PBE run on triclinic RuP4 finished: a-axis lattice constant = 4.745 Å, interaxial angle β = 90.36 degrees, unit cell angle ∠(a, b) = 100.44 degrees [measured: a = 4.713 Å (diffraction, on the paper's own axes)]
r2SCAN0 run on B32 AlLi finished: a-axis lattice constant = 6.325 Å [measured: a = 6.37 Å (δ, cubic)]
rVV10 run on cubic PbCsCl3 (Pm-3m) finished: a-axis lattice constant = 5.676 Å [measured: a = 5.599 Å (cubic perovskite, above 47 C)]
SCAN run on SnBa2CsS4Cl (P21/c) finished: a-axis lattice constant = 10.027 Å, lattice parameter b = 8.885 Å, c = 12.645 Å, interaxial angle β = 90.90 degrees
rev-vdW-DF2 run on Li6Rb5B11O22 (C2) finished: a-axis lattice constant = 11.651 Å, lattice parameter b = 7.139 Å, c = 13.747 Å, interaxial angle β = 106.70 degrees
PBE0 run on Bi4GeTe7 (P-3m1) finished: a-axis lattice constant = 4.360 Å, c = 25.331 Å [measured: a = 4.353, c = 23.939 Å (300 K, powder XRD)]
vdW-DF-cx run on H3PO4 (P21/c) finished: a-axis lattice constant = 5.820 Å, lattice parameter b = 4.790 Å, c = 11.775 Å, interaxial angle β = 96.10 degrees
PBE+D3 run on C15 ZrV2 (Fd-3m) finished: a-axis lattice constant = 7.243 Å [measured: a = 7.439 Å (diffraction)]
HSE06+D3 run on LiCsSO4 (Pnma) finished: a-axis lattice constant = 8.507 Å, lattice parameter b = 5.406 Å, c = 9.494 Å [measured: a = 8.809, b = 5.449, c = 9.444 Å (diffraction, on the paper's own axes)]
BLYP run on Pd (Fm-3m) finished: a-axis lattice constant = 4.030 Å [measured: a = 3.9 Å (fcc, X-ray diffraction)]
r2SCAN+D3 run on monoclinic ZrO2 finished: a-axis lattice constant = 5.132 Å, lattice parameter b = 5.226 Å, c = 5.298 Å, interaxial angle β = 99.24 degrees [measured: a = 5.151, b = 5.212, c = 5.317 Å (high-resolution neutron powder diffraction, on the paper's own axes)]
vdW-DF2 run on lacunar spinel V4GaSe8 (F-43m) finished: a-axis lattice constant = 10.579 Å [measured: a = 10.141 Å (cubic lacunar spinel, powder, 300 K, x-ray diffraction)]
PBEsol run on tetragonal InAgSe2 finished: a-axis lattice constant = 6.065 Å, c = 11.871 Å [measured: a = 6.095, c = 11.69 Å (chalcopyrite, 298 K)]
r2SCAN0 run on half-Heusler SnNiHf finished: a-axis lattice constant = 6.048 Å [measured: a = 6.084 Å (diffraction)]
r2SCAN run on Hg2SO4 (P2/c) finished: a-axis lattice constant = 6.306 Å, lattice parameter b = 4.462 Å, c = 8.418 Å, interaxial angle β = 92.27 degrees [measured: a = 6.28, b = 4.427, c = 8.367 Å (X-ray diffraction, on the paper's own axes)]
B3LYP run on Rb2Cu2TiS4 (P42/mcm) finished: a-axis lattice constant = 5.757 Å, c = 13.580 Å [measured: a = 5.605, c = 13.154 Å (153 K, X-ray diffraction)]